First-principles data

[PET-OMAD-S (machine-learned potential)] ZnSe in Pmmn, orthorhombic, (0 1 0) slab, 12.3 Å thin film: E_surf = 0.21 J/m^2; vs expt.: ZnSe (F-43m): surface energy 0.6 J/m² ((110) face, fracture energy, fracture experiments)
[LAK] AlInPSb in P3m1, trigonal: conduction-band effective mass = 0.13 m_e
[hybrid DFT (HSE06)] RhAgF₄ in C2/c, monoclinic: calculated widest gap in the density of states around EF = 3.206 eV, calculated occupied-unoccupied gap = 3.206 eV
[HSEsol] HfBaP₂ in R3̄m, rhombohedral, neutral missing Ba atom (V(Ba)), calculated in a cell of 28 atoms: electronic DOS in a window of about ±0.4 eV centered on the Fermi energy = 0.255 states/eV per atom
[DFT (PBEsol)] Ga₉ZrSc₂ in P4/mmm, tetragonal, neutral B interstitial defect (Bᵢ), calculated in a cell of 48 atoms: electronic DOS in a window of about ±0.4 eV centered on the Fermi energy = 0.357 states/eV per atom
[PET-OMat-S (machine-learned potential)] HfTiVS4Te2 in Cm (remark: doubtful: it includes the strain energy of another functional's geometry): formation energy = -1.00 eV atom⁻¹
[SG4] HgZnSe2 in Cm, (010) surface, 6.2 Å film: E_vac − E_VBM = 5.37 eV
[HISS] OsLiF₆ in R3̄, rhombohedral, (101̄0) slab, 4.6 Å thin film: E_vac − E_VBM = 10.29 eV
[r2SCAN+D3(BJ)] NbTi₅CN₅ in P3m1, trigonal, neutral N on the C site (N(C)), calculated in a cell of 48 atoms: electronic DOS in a window of about ±0.4 eV centered on the Fermi energy = 0.373 states/eV per atom
[r2SCAN+rVV10] CsCl-type AlPd, substitutional Sb impurity at the Pd site (Sb(Pd)), sublattice concentration 1/16 (remark: doubtful): substitution energy E_sub = 3.60 eV
[DFT (r2SCAN)] MgSbSe₂I in C2/m, monoclinic, (0 1 0) slab, 8.1 Å thin film: calculated smallest valence-to-conduction band gap at the same k-point = 1.874 eV
[SevenNet-l3i5 (machine-learned potential)] Pt₂CoZr in I4/mmm, tetragonal: Voigt–Reuss–Hill shear modulus = 63.58 GPa, E_Hill = 172.4 GPa, C11 = 244.7 GPa, C12 = 165.1 GPa, C13 = 172.3 GPa, C33 = 297.4 GPa
[hybrid DFT (HSE06)] Cd₂Rb₂OSe₂ in C2/m, monoclinic, (0 1 0) slab, 4.3 Å thin film: E_surf = 0.32 J/m^2
[DFT (PBEsol)] BeNaP in P4/nmm, tetragonal: lowest zone-center optical phonon frequency (negative if imaginary) = 155.1 cm-1
[hybrid DFT (HSE06)] In₃N₂As in Cm, monoclinic, neutral missing In atom (V(In)) (site 6 of 6), 36-atom cell, chemical potentials of the pure elements (remark: doubtful: it includes the strain energy of another functional's geometry): ΔEf = 2.12 eV
[DFT (PBEsol)] BiAsS3 in Pnma, (010) surface, 5.7 Å film: E_vac − E_VBM = 5.60 eV
[hybrid DFT (HSE06)] AmOCl in P4/nmm, tetragonal, (1 0 0) slab, 9.9 Å thin film: highest spin moment of any atom = 5.394 Bohr magnetons
[hybrid DFT (HSE06)] Cu₇YO₁₂ in Im3̄, cubic, neutral missing Cu atom (V(Cu)) (6-fold site), calculated in a cell of 40 atoms: electronic DOS in a window of about ±0.4 eV centered on the Fermi energy = 0.172 states/eV per atom
[DFT (PBEsol)] VScB₄, (112̄0)-oriented slab, ca. 8 Å thick, outermost scandium exchanged for lutetium: electronic DOS in a window of about ±0.2 eV centered on the Fermi energy = 0.335 states/eV per atom
[DFT (LDA)] CoAg₂Ba₂O₂Se₂ in I4/mmm, tetragonal, (1 0 0) slab, 8.1 Å thin film: net magnetization = 0.25 Bohr magnetons per atom
[TM] Cu₂Sc₂Sr₃O₅Se₂ in I4/mmm, tetragonal, neutral missing Sc atom (V(Sc)), calculated in a cell of 28 atoms (remark: doubtful: the moment doesn't fit the electron count, so bands are partly filled on this k-mesh): calculated widest gap in the density of states around EF = 1.995 eV, calculated occupied-unoccupied gap = 0.000 eV; vs expt.: undoped Cu2Sc2Sr3O5Se2 (I4/mmm): band gap 2.9 eV
[BEEF-vdW] NiLaP in P6₃/mmc, hexagonal, substitutional O impurity at the P site (O(P)), sublattice concentration 1/12: electronic DOS in a window of about ±0.4 eV centered on the Fermi energy = 0.507 states/eV per atom
[N12] Cu₄ScLa in Cmmm, orthorhombic, substitutional Co impurity at the Cu site (Co(Cu)), sublattice concentration 1/16: electronic DOS in a window of about ±0.4 eV centered on the Fermi energy = 0.750 states/eV per atom
[SOGGA] Ni₂CoV₃Si₃ in P3m1, trigonal, (112̄0) slab, 7.4 Å thin film: electronic DOS in a window of about ±0.2 eV centered on the Fermi energy = 0.830 states/eV per atom
[SevenNet-l3i5 (machine-learned potential)] Al₂Y₄La in R3̄m, rhombohedral: formation energy = -0.24 eV atom⁻¹
[DFT (LDA)] SnSr₂I₆ in C2/m, monoclinic, nanosheet, 2-layer slab: E_vac − E_VBM = 6.35 eV
[r2SCAN+rVV10] ordered InSe₀.₇₅S₀.₂₅ in Imm2, orthorhombic, neutral S on the Se site (S(Se)) (site 1 of 3), 32-atom cell, chemical potentials of the pure elements: ΔEf = -0.19 eV
[hybrid DFT (HSE06)] wolframite-type MoZnO₄, substitutional As impurity at the O site (As(O)) (2-fold site), sublattice concentration 1/16: calculated widest gap in the density of states around EF = 1.815 eV, calculated occupied-unoccupied gap = 1.815 eV, net μ_spin per cell = 1 Bohr magnetons; vs expt.: undoped MoZnO4 (P2/c): band gap 3.17 eV (powder, diffuse reflectance)
[hybrid DFT (HSE06)] Ga₄Co₅Mg in P4/mmm, tetragonal: calculated energy gap = 0.00 eV
[SevenNet-l3i5 (machine-learned potential)] SnPb₅S₃Se₃ in Pmm2, orthorhombic, substitutional P impurity at the S site (P(S)) (site 1 of 3), sublattice concentration 1/12: substitution energy E_sub = 1.13 eV
[hybrid DFT (HSE06)] Al₃Rh₂ in P3̄m1, trigonal, (0001) slab, 10.2 Å thin film: vacuum work function = 4.49 eV
[PET-OMat-S (machine-learned potential)] Co₄ScMgB₄ in P4/mmm, tetragonal, neutral missing Mg atom (V(Mg)), 40-atom cell, chemical potentials of the pure elements: ΔEf = 2.59 eV